Hf6In2N in Fm-3m | r2SCAN | DOS within ~0.4 eV of EF 0.757 states/eV per atom
Zr2V3Ir in R-3m, no. 166 | HSEsol | calculated band gap Eg 0.00 eV
PtAg5 in P-6m2, Cu substituting for Ag (site 2 of 3), 1 in 20 | r2SCAN (remark: doubtful) | DOS within ~0.4 eV of EF 0.332 states/eV per atom
Ca2FeN2 in C2/m, no. 12, S_N (next to 2 Fe), substitution level 1/12 | r2SCAN+rVV10 (remark: not the ground state; doubtful: it includes the strain energy of another functional's geometry) | substitution energy E_sub -0.78 eV
CrMn5Fe2 in I4/mmm, no. 139, neutral Fe_Mn (next to 2 Cr, 4 Fe and 6 Mn), 32-atom host supercell | r2SCAN (remark: doubtful: the cell may not be fully relaxed) | DOS within ~0.4 eV of EF 0.837 states/eV per atom
Ni4Al in Imma, (001) surface, 5.9 Å film | HSE06 (remark: doubtful: the cells may be in different spin or electronic states, so their differences needn't come from the stated change) | net magnetic moment μ 0.60 μ_B/atom
ordered CdS0.2Te0.8 in Cm, no. 8, (0 1 0)-oriented surface, 6.8 Å slab | PET-OMat-S+D3(BJ) (machine-learned potential) | specific surface energy 0.40 J/m^2
Rb2NaRhBr6 in P-3m1, no. 164 | PBEsol | volume per atom 32.6 Å3/atom
Fr3KBr4 in Cmmm, no. 65 | HSE06 | calculated band gap Eg 4.92 eV
GeBi4Te7 in P-3m1, Cd substituting for Bi (site 2 of 2), 1 in 12 | r2SCAN (remark: doubtful: it includes the strain energy of another functional's geometry) | substitution energy E_sub 0.36 eV
Ba2CaAg2S4 in C2/m, neutral Ag vacancy, 36-atom cell, from the pure elements | r2SCAN (remark: doubtful: it includes the strain energy of another functional's geometry) | formation enthalpy 0.93 eV
In2S in R-3m, no. 166, neutral V_S, 24-atom simulation cell, In-rich chemical potentials | HSE06 (remark: doubtful: it includes the strain energy of another functional's geometry) | formation enthalpy 0.54 eV
Sc5GaN6 in C2/m, no. 12, (0 1 0)-oriented surface, 14.1 Å slab | HSE06 | EA 2.26 eV
Ni3InSn2 in P6/mmm, no. 191, neutral V_In, 36-atom host supercell | optB88-vdW | DOS within ~0.4 eV of EF 0.491 states/eV per atom
NaAlI4 in I-4, no. 82, (1 0 0)-oriented surface, 10.7 Å slab | PBEsol | calculated band gap Eg 3.76 eV
Sc3Zn9Al2 in C2/m, no. 12, Nb_Sc (12-fold site), substitution level 1/6 | PBEsol | substitution energy E_sub 1.56 eV
ZrN in P-62m, no. 189 | PBEsol | volume per atom 12.9 Å3/atom [experiment: ZrN (Fm-3m): volume 11.99 Å³/atom (diffraction)]
Mn2CoO6, ultrathin sheet | HSE06 | ionization potential (IP) 9.57 eV
Nb4Pt5Sn5 in P1, no. 1, Zn_Pt (7-fold site), substitution level 1/10 | r2SCAN | substitution energy E_sub 3.33 eV
NiAlS2 in I-42d, no. 122, (1 1 0)-oriented surface, 7.3 Å slab | mBEEF | net magnetic moment μ 0.25 μ_B/atom
Sc4CS3 in I4/mmm, no. 139, Cl_S (site 2 of 2), substitution level 1/12 | r2SCAN+SOC | DOS within ~0.4 eV of EF 0.357 states/eV per atom
In2Ga4AlAs7 in R3m, no. 160, neutral Al_Ga (site 1 of 4), 56-atom host supercell | GW (G₀W₀@r2SCAN) | calculated largest eigenvalue gap in the neighborhood of the Fermi level 0.925 eV | calculated occupied-unoccupied gap 0.925 eV
HfSnO4, film, in (001) orientation,, thickness ≈ 10 Å, indices referred to the ordered cell, S substituted for the outermost O | HSEsol | EA 5.48 eV
Pb3Sn3SSe5 in P3m1, neutral Sn-on-Se antisite (site 2 of 5), 36-atom cell, from the pure elements | r2SCAN+SOC (remark: doubtful: it includes the strain energy of another functional's geometry) | formation enthalpy 2.28 eV